Simulation summary

CuHgO2 [C2/m], start: HSE06 | DFT (HSE06) | energy gap E_g of the HSE06 starting point for one-shot GW 2.38 eV
NiGa2ZrN4 [Cm] | r²SCAN | ΔE_f -0.74 eV/atom
Ba3Fe2Sc2Si2O5 [I4/mmm], double counting: following, bands: r2scan, kelvin: 600 | r²SCAN+DMFT at 600 K, paramagnetic | gap in the paramagnetic DMFT spectral function 0.0 eV | DMFT local moment m_loc on long timescales 0.95 μB | instantaneous local moment from dynamical mean-field theory 1.96 μB
Ba5Ru2O10 [P63/mmc] | r²SCAN | shear modulus of elasticity 37 GPa | Young's modulus (Y) 97 GPa
CoNi6Ga [P4/mmm] | PBEsol+DMFT at 600 K with a fixed double counting, paramagnetic | gap in the paramagnetic DMFT spectral function 0.0 eV | effective mass enhancement from dynamical mean-field theory 2.45 | coefficient of the T-linear electronic heat capacity per formula unit in DMFT 137.8 mJ/(mol K²) | maximum DMFT instantaneous local moment √⟨m_z²⟩ 1.79 μB | max. long-lived local moment m_z (DMFT, PM phase) 1.36 μB
NaYS2 [R-3m] | HSE06 | theoretical min. direct gap 4.17 eV | theoretical band gap including spin-orbit coupling 3.23 eV | D_calc 3.23 g/cm3 | decomposition energy (negative if stable) -153 meV/atom; vs observed: NaYS2 (R-3m): band gap 4.01 eV (doped, band edge in photoluminescence excitation)
Fe3GeO6 [Cm] | r²SCAN+U | bulk modulus K 148 GPa
ScGeNbO6 [P-1] | r²SCAN | net magnetization 0.00 Bohr magnetons per atom